DFT results

Q: What does r2SCAN+rVV10 give for TaAlAg4 (space group F-43m)?
A: The theoretical band gap is 0.0 eV.

Q: What does HISS give for InGa3AlN5 (space group R3m) (+1.6% biaxial strain in the (0001) plane, other dimensions held)?
A: The theoretical band gap is 2.8 eV.

Task: estimate the HSE06+D3(BJ) result for Rh3P3ICl5 (space group P31m).
Answer: theoretical band gap 2.4 eV

Experiment gives unstrained HfO2 (amorphous) a band gap of 5.7 eV (electron energy loss spectroscopy).
Q: What does HLE17 give for HfO2 (space group P42/nmc) (+1.5% uniaxial strain along [001])?
A: The theoretical band gap is 4.9 eV.

Task: estimate the HISS+SOC result for Mg4 Se2 Sn1 Te3 (space group R3m) (-2% (0001) biaxial strain).
Answer: theoretical band gap 0.4 eV

Q: What does PBEsol give for ordered Sc0.5In0.5N (space group P3m1) (-4.5% uniaxial strain parallel to [1-100])?
A: The theoretical band gap is 1.3 eV.

Q: What does HSE06 give for silver aluminum silicide (AgAl4Si) (space group I4_1/amd)?
A: The theoretical band gap is 0.0 eV.

Q: What does revM11 give for magnesium zirconium nitride (MgZrN2) (space group I4_1/amd) (under biaxial strain of -3% in the (001) plane, other dimensions fixed)?
A: The theoretical band gap is 6.7 eV.

Q: What does r²SCAN give for cesium yttrium tin chloride (CsYSnCl6) (space group P312) (under biaxial strain of -2.25% in the (0001) plane, other dimensions fixed)?
A: The theoretical band gap is 4.3 eV.

Q: What does HSE12s give for Al1 As1 Ga2 Sb2 (space group P3m1) (same cell size and shape as Ga2AlPSb2)?
A: The theoretical band gap is 0.3 eV.

Experimentally, Y2O3 (cubic, Ia-3) has a band gap of 5.6 eV.
Task: estimate the LDA result for hexagonal Y2O3 (space group P-3m1).
Answer: theoretical band gap 4.1 eV

Q: What does AM05 give for As1 Ba1 Lu1 O6 Sr1 (space group F-43m)?
A: The theoretical band gap is 2.8 eV.

Q: What does rev-vdW-DF2 give for La4Ag3Zn intermetallic (space group P4/mmm)?
A: The theoretical band gap is 0.0 eV.

Task: estimate the HSE06@PBE result for lithium barium arsenide (LiBaAs) (space group P-6m2).
Answer: theoretical band gap 1.2 eV

Task: estimate the r²SCAN result for ordered Hf0.5Zr0.5N (space group Pmma).
Answer: theoretical band gap 0.0 eV

Q: What does vdW-DF3-opt2 give for Al2 As1 Ga2 Sb3 (space group P3m1)?
A: The theoretical band gap is 0.0 eV.

Q: What does HSE06 give for CsRbTeF6 (space group P3) (+1% biaxial strain in the (0001) plane, other dimensions held)?
A: The theoretical band gap is 6.3 eV.

Q: What does r²SCAN give for rubidium copper hafnium sulfide (Rb2Cu2HfS4) (space group C222) (+3% uniaxial strain parallel to [001])?
A: The theoretical band gap is 2.5 eV.

Task: estimate the MS-B86bl result for Bi1 Br5 Cs2 I1 In1 (space group P1).
Answer: theoretical band gap 0.8 eV

Task: estimate the DSH result for magnesium mercury zinc sulfide (Mg3Hg2ZnS6) (space group P3m1).
Answer: theoretical band gap 2.2 eV

Task: estimate the DD-r2SCANH result for indium gallium aluminum nitride (In2GaAl2N5) (space group R3m) (+1% uniaxial strain parallel to [1-100]).
Answer: theoretical band gap 2.3 eV

Experiment gives ZrS2 (P-3m1) a band gap of 1.78 eV (single crystal, optical absorption).
Q: What does HSE06+D3(BJ) give for zirconium sulfide (ZrS2) (space group R-3m)?
A: The theoretical band gap is 1.6 eV.

In the lab, Hf0.5Ti0.5O2 (orthorhombic, Pbcn) shows an optical gap of 3.42 eV (nanostructure, nanocrystalline sputtered film, allowed indirect transition, optical transmission).
Q: What does HSEsol give for ordered Hf0.5Ti0.5O2 (space group P2/c)?
A: The theoretical band gap is 4.4 eV.

Experimentally, MgLa (Pm-3m) has a band gap of 0 eV (a metal, no gap).
Task: estimate the HISS result for B2 MgLa (space group Pm-3m).
Answer: theoretical band gap 0.0 eV